With r2SCANh, we obtain for BiNbO4 [I41/a, no. 88] a calculated smallest direct gap of 4.280 eV. Experimentally, BiNbO4 (P-1) has a band gap of 3.36 eV (powder, diffuse reflectance).
Calculations on Na4MgSi2Se6 [C2] (-3% uniaxial strain along [100], other dimensions held) with B1WC yield a calculated smallest direct gap of 3.805 eV. In experiments on unstrained Na4MgSi2Se6 (C2), the band gap is 2.85 eV (UV-vis-NIR diffuse reflectance).
Calculations on InGa2Al3As6 [P3m1, no. 156] (+1.6% uniaxial deformation along [11-20]) with DD-r2SCANH yield a calculated smallest direct gap of 1.273 eV.
With M05-2X, we obtain for Cs2AgInCl6 double perovskite a calculated smallest direct gap of 5.289 eV.
With M05, we obtain for AuAlSe2 [I-42d, no. 122] a calculated smallest direct gap of 2.398 eV.
With HSE06 hybrid DFT, we obtain for Cd5BeS3Te3 [Cm, no. 8] ((001) plane strained biaxially by -1.2%) a calculated smallest direct gap of 1.638 eV.
Calculations on SbSeBr [P3m1, no. 156] with TM yield a calculated smallest direct gap of 1.091 eV.
Calculations on InAl3P4 [Amm2, no. 38] (under biaxial strain of +2% in the (100) plane, other dimensions fixed) with DFT-LDA yield a calculated smallest direct gap of 1.318 eV.
With GW (G0W0@HSE06), we obtain for Sb4S3Se2Te [P3m1, no. 156] (+1.5% strain along [1-100], no Poisson relaxation) a calculated smallest direct gap of 0.838 eV.
Calculations on Au2CdSiSeTe3 [P1, no. 1] with EV93 yield a calculated smallest direct gap of 0.997 eV.
Calculations on Al4CO4 [Cmc21, no. 36] with HSE06 hybrid DFT yield a calculated smallest direct gap of 5.332 eV and a median energy of the optical transitions of 10.90 eV.
Calculations on Cd6Mg2Se5Te3 [P3m1] with HSE06 hybrid DFT yield a calculated smallest direct gap of 1.121 eV.